DFT results

Ni4Si (I4/m)
functional: DFT-PBEsol
volume per atom: 10.4 Å3/atom

MnMoCo2Ni4 (P4/mmm), 1 + 1 superlattice
functional: PET-OMat-S (machine-learned potential)
volume per atom: 11.5 Å3/atom

orthorhombic CuAuAgIn (Pmm2), superlattice with a 1 + 1 repeat
functional: PET-OMAD-S (machine-learned potential)
E_form: -0.04 eV/atom

tetragonal Hf4Fe3Ir (P4/mmm)
functional: PET-OMat-S (machine-learned potential)
volume per atom: 16.0 Å3/atom

NiSi2 (Fm-3m)
functional: HISS
theoretical Eg: 0.00 eV

hexagonal Hf3Zr3FeSe2 (P-62m), superlattice with a 1 + 1 repeat
functional: SCAN+rVV10
theoretical Eg: 0.00 eV

KO (Cmce)
functional: rSCAN
median photon energy of the optical transitions: 10.02 eV

orthorhombic GdScCu4 (Pmma), superlattice with a 1 + 1 repeat
functional: DFT-PBEsol
average DOS within approximately ±0.4 eV of the Fermi level: 0.726 states/eV per atom
spin polarization near EF: -6.82 %
G_VRH: 21.56 GPa
E_Hill: 60.29 GPa
highest spin magnetic moment among all atomic sites: 7.008 μB
isotropic Poisson ratio (VRH): 0.398

SrCuP (P-6m2)
functional: PET-OMat-S (machine-learned potential)
elastic stiffness constant C44: 34.96 GPa
isotropic Poisson ratio (VRH): 0.194
vL (polycrystal): 5.143 km s⁻¹
transverse wave speed cT in a polycrystalline solid: 3.168 km s⁻¹
Debye temperature from elastic constants: 377.1 K

orthorhombic SnGeO4 (Cmmm)
functional: DFT-PBEsol
median photon energy of the optical transitions: 8.784 eV

tetragonal Rb2CuAuC4 (P4/mmm), superlattice with a 3 + 3 repeat
functional: DFT-r2SCAN
volume per atom: 25.6 Å3/atom

tetragonal Ta2WFe (P4/mmm)
functional: PBEsol+DMFT
theoretical Eg: 0.00 eV

BaSrMgZnSi2 (Pm), 2 + 2 superlattice
functional: PET-OMAD-S (machine-learned potential)
bulk elastic modulus: 40 GPa

monoclinic Au2MnRhS4 (P2), superlattice with a 1 + 1 repeat
functional: DFT (LDA)
net magnetic moment μ: 0.25 μ_B/atom

orthorhombic Ta6FeRu (Amm2), superlattice with a 1 + 1 repeat
functional: optB86b-vdW
average DOS within approximately ±0.4 eV of the Fermi level: 0.724 states/eV per atom

Ti2W2S5Se3 (Cm)
functional: GAM
remark: doubtful: it includes the strain energy of another functional's geometry
E_form: -0.39 eV/atom

BeHgSiGeAs4 (I-4), 1 + 1 superlattice
functional: MACE-MPA-0 (machine-learned potential)
volume per atom: 22.6 Å3/atom

NaCl-type HgSe
functional: CHGNet 0.3.0 (machine-learned potential)
volume per atom: 24.6 Å3/atom
lab value: HgSe (F-43m): volume = 28.15 Å³/atom (diffraction)

TaCo2Al (Fm-3m)
functional: DFT (LDA)
remark: doubtful
volume per atom: 12.4 Å3/atom

Eu2HFCl2 (P-4m2), 1 + 1 superlattice
functional: SevenNet-0 (machine-learned potential)
E_form: -2.36 eV/atom

trigonal Hf2NiCu3AlGa (P3m1), superlattice with a 2 + 2 repeat
functional: DFT-PBEsol
E_form: -0.41 eV/atom

hexagonal Mo2AlN (P-6m2)
functional: AM05
average DOS within approximately ±0.4 eV of the Fermi level: 0.670 states/eV per atom

orthorhombic Co2CuSn (Amm2)
functional: vdW-DF-cx
net magnetic moment μ: 0.27 μ_B/atom

orthorhombic WNi4 (Immm)
functional: DFT-PBEsol
remark: doubtful: the average over energy may be far from the value at the Fermi level itself, and can even change the other way
average DOS within approximately ±0.4 eV of the Fermi level: 1.328 states/eV per atom